Mg₃Cu₄In (space group I4/mmm, #139)
functional: HSE06
cell volume per atom: 16 Å³ per atom

Ga₄SnSb₂Te (space group Fmm2, #42), biaxial ε_∥ = +2.4%, (001) plane
functional: PBEsol
cell volume per atom: 30 Å³ per atom

Pd6AuPt (space group P4/mmm)
functional: HSE06
cell volume per atom: 15 Å³ per atom

LaNiO3 (space group Pm-3m)
functional: HSE06
cell volume per atom: 11 Å³ per atom
expt.: LaNiO3 (R-3c): volume 11.25 Å³/atom (diffraction)

MgAl₂O₄ (space group Cmcm, #63), biaxial ε_∥ = +2.4%, (001) plane
functional: r²SCAN
cell volume per atom: 9 Å³ per atom
expt.: unstrained MgAl2O4 (Fd-3m): volume 9.87 Å³/atom (diffraction)

K₂Li₄SbAs (space group Pmm2, #25), biaxial ε_∥ = +0.75%, (001) plane
functional: PBEsol
cell volume per atom: 25 Å³ per atom

Ba₂ZrGeO₆ (space group P4/mmm, #123), ordering with P4/mmm symmetry, 67% of pairs unlike
functional: HSE06
cell volume per atom: 13 Å³ per atom

SnGeSe4 (space group C2/m)
functional: rev-vdW-DF2
remark: doubtful: two programs disagree under rev-vdW-DF2
cell volume per atom: 25 Å³ per atom

TiNb₃CN₃ (space group P3m1, #156)
functional: PET-OMAD-S (machine-learned potential)
cell volume per atom: 11 Å³ per atom

Ge₂MgSSe₂ (space group P3̄m1, #164)
functional: r²SCAN
cell volume per atom: 21 Å³ per atom

Cd₅S₄Se (space group I4/m, #87)
functional: r²SCAN
cell volume per atom: 21 Å³ per atom

SrPd₂AsP₃ (space group Imm2, #44)
functional: r²SCAN
cell volume per atom: 20 Å³ per atom

Ba₂SrY₃Ag₃Sn₃ (space group Imm2, #44), biaxial ε_∥ = +2%, (100) plane
functional: r²SCAN
cell volume per atom: 30 Å³ per atom

Ba₂MgUO₆ (space group Fm3̄m, #225)
functional: r²SCAN
cell volume per atom: 15 Å³ per atom

GeSnC (space group I4₁md, #109)
functional: LDA
remark: doubtful: it relaxed to a cell whose proportions differ from the given one's by over 8%
cell volume per atom: 18 Å³ per atom

NbRuCo₄ (space group F4̄3m, #216), biaxial ε_∥ = +0.75%, (111) plane
functional: MACE-MPA-0 (machine-learned potential)
cell volume per atom: 12 Å³ per atom

Ga₂TeS (space group P4/mmm, #123)
functional: LDA
cell volume per atom: 21 Å³ per atom

BaSnO₃ (space group R3̄m, #166)
functional: LDA
cell volume per atom: 15 Å³ per atom
expt.: BaSnO3 (Pm-3m): volume 13.87 Å³/atom (diffraction)

PbSnTeSe (space group Pmm2, #25), uniaxial strain ∥ [100]: -1.5%
functional: r²SCAN
cell volume per atom: 32 Å³ per atom

Na₂SnCl₆ (space group Fm3̄m, #225)
functional: PBEsol
cell volume per atom: 26 Å³ per atom

Re₂Sn₂S₇Se (space group P3m1, #156)
functional: r²SCAN+rVV10
cell volume per atom: 22 Å³ per atom

Ba₂Pt₃AgSn₄ (space group P4̄m2, #115)
functional: PET-OMat-S (machine-learned potential)
cell volume per atom: 25 Å³ per atom

Ba₂GaO₃Br (space group P4/nmm, #129)
functional: MACE-MPA-0 (machine-learned potential)
cell volume per atom: 21 Å³ per atom

Er2NO (space group R-3m)
functional: PBEsol
remark: not the ground state
cell volume per atom: 14 Å³ per atom

Mg2MnCl6 (space group C2/m), spins ferromagnetic
functional: r²SCAN+rVV10
cell volume per atom: 22 Å³ per atom

γ-TeO₂ (space group P2₁2₁2₁, #19), uniaxial strain ∥ [001]: -1%
functional: HSE06
cell volume per atom: 16 Å³ per atom
expt.: unstrained TeO2 (P212121): volume 15.23 Å³/atom (diffraction)

Sr₄ZnCdO₆ (space group C2/m, #12), pressure: 4 GPa
functional: PBEsol
cell volume per atom: 15 Å³ per atom

Cu₂MnHfS₄ (space group I4̄2m, #121)
functional: r²SCAN
cell volume per atom: 20 Å³ per atom

Ti2MnPt2CuMg2 (space group P-4m2)
functional: HSEsol
cell volume per atom: 14 Å³ per atom

PtSbS (space group P213)
functional: LAK
cell volume per atom: 22 Å³ per atom

C₂HgN₂O₂ (space group Cmce, #64)
functional: vdW-DF-cx
cell volume per atom: 15 Å³ per atom

Pd₇Pb (space group Fm3̄m, #225)
functional: GFN1-xTB (tight binding)
cell volume per atom: 16 Å³ per atom